enargite-type Cu3PS4
functional: r2SCAN+D4
E_f: -0.4 eV atom⁻¹

type-I clathrate Ba4Au3Ge20
functional: r2SCANh
lattice parameter a: 10.814 angstrom
experiment: a = 10.799 Å (diffraction)

GdMnO3 (Pnma)
functional: revPBE+D3
lattice parameter a: 5.650 angstrom
unit cell dimension b: 7.611 angstrom
c-axis length: 5.319 angstrom
experiment: a = 5.866, b = 7.431, c = 5.318 Å (diffraction, on the paper's own axes)

LiNb3O8 (P2_1/c, monoclinic)
functional: GGA-PBE
lattice parameter a: 7.584 angstrom
unit cell dimension b: 5.065 angstrom
c-axis length: 15.488 angstrom
lattice angle β: 106.97 degrees
experiment: a = 7.459, b = 5.034, c = 15.27 Å (crystal structure determination, on the paper's own axes)

AgI (F-43m, cubic)
functional: r2SCAN+rVV10
total (electronic + ionic) dielectric constant: 6
experiment: static permittivity = 10 (sphalerite)

K2PdSe10 (Pbam, orthorhombic)
functional: PBE0
theoretical VBM–CBM gap: 2.5 eV

fcc Ca
functional: GGA-PBEsol
elastic stiffness coefficient c33: 22.8 GPa
elastic stiffness coefficient c44: 12.2 GPa
elastic stiffness coefficient c66: 12.2 GPa
experiment: C44 = 14 GPa (single crystal)

ilmenite NiTiO3 (R-3)
functional: revPBE
lattice parameter a: 5.090 angstrom
c-axis length: 13.977 angstrom
experiment: a = 5.028, c = 13.812 Å (powder, X-ray diffraction)

spinel CdCr2O4
functional: HSE
remark: in its own antiferromagnetic order
total magnetic moment per atom: 0.0 μB/atom

α-FeP4, using the r²SCAN-relaxed structure
functional: LC-ωPBE
theoretical VBM–CBM gap: 6.7 eV
experiment: band gap = 0.32 eV (monoclinic, 300 K, thermal gap, twice the resistivity activation energy, resistivity vs temperature)

rutile ZnF2 (P42/mnm)
functional: r²SCAN
E_f: -2.6 eV atom⁻¹
experiment: formation enthalpy = -764.4 kJ/mol (298 K, fluorine bomb calorimetry)

Eu3In2P4 (Pnnm, orthorhombic)
functional: r²SCAN
cohesive energy: 3.81 eV atom⁻¹

calciotantite (CaTa4O11), using the r²SCAN-relaxed structure
functional: PBEsol with its own U and V
theoretical VBM–CBM gap: 4.4 eV
experiment: band gap = 4.4 eV (powder)

RbTbSe2 (R-3m)
functional: PBE+D3
cell volume per atom: 30 Å³ per atom
experiment: volume = 30.37 Å³/atom (153 K, diffraction)

Fe2(SeO3)3 (P6_3/m, hexagonal)
functional: vdW-DF-cx
cell volume per atom: 14 Å³ per atom
experiment: volume = 14.04 Å³/atom (293 K, diffraction)

ferroelectric NaNO2
functional: B3LYP
remark: the highest polar mode's
TO phonon frequency at Γ: 1386 cm-1